DFT results

GLLB-SC run on WZ gallium arsenide(10-10) surface, film thickness 13.9 Å finished: computed band gap E_g = 1.51 eV [experimental value: bulk GaAs (phase not stated): band gap 1.4 eV (cesiated surface)]
MACE-MPA-0 (machine-learned potential) run on monoclinic PdCoSi2(001) surface [P21], film thickness 14.0 Å finished: surface energy σ = 1.28 J/m^2
PBE+D4 run on rhombohedral AgAu4 [R-3m] (remark: doubtful: it includes the strain energy of another functional's geometry) finished: formation energy = -0.01 eV/atom
HSEsol run on rhombohedral SnSi3(11-20) surface [R3m], 4.0-Å-thick slab passivated with hydrogen finished: electron affinity = 2.81 eV
PET-MAD-S 1.6 (machine-learned potential) run on orthorhombic Al2InP2As [Imm2], cadmium-on-indium substitution, 1 out of 5 finished: substitution energy = 0.65 eV
LAK run on rhombohedral CdMgS2 [R-3m] finished: computed largest gap near E_F = 2.302 eV, computed energy gap between occupied and unoccupied states = 2.302 eV
GGA-PBE run on NaLiNb2O6 [R3], Ru substituting for Nb (site 2 of 2), 1 in 8 (remark: doubtful) finished: maximum site-projected spin moment = 1.818 Bohr magnetons
GGA-PBE run on cubic Zn4SO3 [P-43m] finished: Debye temperature Θ_D from the average sound velocity = 379.5 K
WC run on trigonal WTaTi2N4 [P3m1], oxygen-on-nitrogen substitution (next to 3 Ti and 3 W), 1 out of 16 finished: electronic density of states near the Fermi level (within about 0.4 eV) = 0.387 states/eV per atom
SCAN run on rhombohedral Cd5STe4(11-20) surface [R3m], film thickness 9.2 Å finished: computed lowest direct band-gap energy E_dir = 1.617 eV
LDA run on rhombohedral bismuth(0001) surface, film thickness 3.9 Å (remark: doubtful: it includes the strain energy of another functional's geometry) finished: surface energy σ = 0.29 J/m^2 [experimental value: Bi (phase not stated): mean surface energy 0.55 J/m² (523 K)]
r2SCAN+rVV10 run on alpha-SnO [P4/nmm] finished: electronic density of states near the Fermi level (within about 0.2 eV) = 0.038 states/eV per atom
GGA-PBEsol run on trigonal ZnMgO2 [P3m1], neutral missing oxygen atom (next to 4 Mg), 32-atom supercell, elemental reference states finished: E_f = 6.15 eV
GGA-PBE run on SrCa [P4/mmm], (101) surface, 13.4 Å film finished: surface energy σ = 0.40 J/m^2
GGA-PBEsol run on cubic niobium carbide finished: bulk elastic modulus = 322 GPa [experimental value: bulk modulus 311 GPa (NaCl type)]
LDA run on trigonal In3AsSb2(11-20) surface [P3m1], film thickness 4.5 Å (remark: doubtful: it includes the strain energy of another functional's geometry) finished: surface energy σ = 0.48 J/m^2
GGA-PBE run on cubic cobalt (Co) [Fm-3m], (111) facet, film thickness 8.0 Å finished: electronic density of states near the Fermi level (within about 0.2 eV) = 0.748 states/eV per atom, near-E_F spin polarization = -59.99 %, maximum site-projected spin moment = 1.757 Bohr magnetons
r²SCAN run on tetragonal Cu2SrSb2(100) surface [P4/nmm], film thickness 4.5 Å finished: electronic density of states near the Fermi level (within about 0.2 eV) = 0.377 states/eV per atom
rev-vdW-DF2 run on SnGeS2 [Pmc21], sheet, 5 layers (remark: doubtful: the gap is so narrow that the bands may be crossed or inverted) finished: computed band gap E_g = 0.12 eV
GGA-PBEsol run on CaV2O6 [C2/m], (110) surface, 13.7 Å film finished: electron affinity = 4.81 eV
GGA-PBE run on SnPbGe2Si20 [P1] (remark: doubtful: it includes the strain energy of another functional's geometry) finished: SnGeSi10–PbGeSi10 mixing energy (Cm endmembers as reference) = -0.123 meV per atom
LDA run on orthorhombic AgCa [Cmcm] (remark: doubtful: it includes the strain energy of another functional's geometry) finished: formation energy = -0.34 eV/atom [experimental value: formation enthalpy -56 kJ/mol (by solution calorimetry)]
PBEsol+D3(BJ) run on monoclinic BiSbSe2Te [P2/m], sheet, 1L finished: electron affinity = 4.73 eV
CHGNet 0.3.0 (machine-learned potential) run on alpha-tin finished: cell volume per atom = 36.9 Å3/atom [experimental value: volume 34.19 Å³/atom (diffraction)]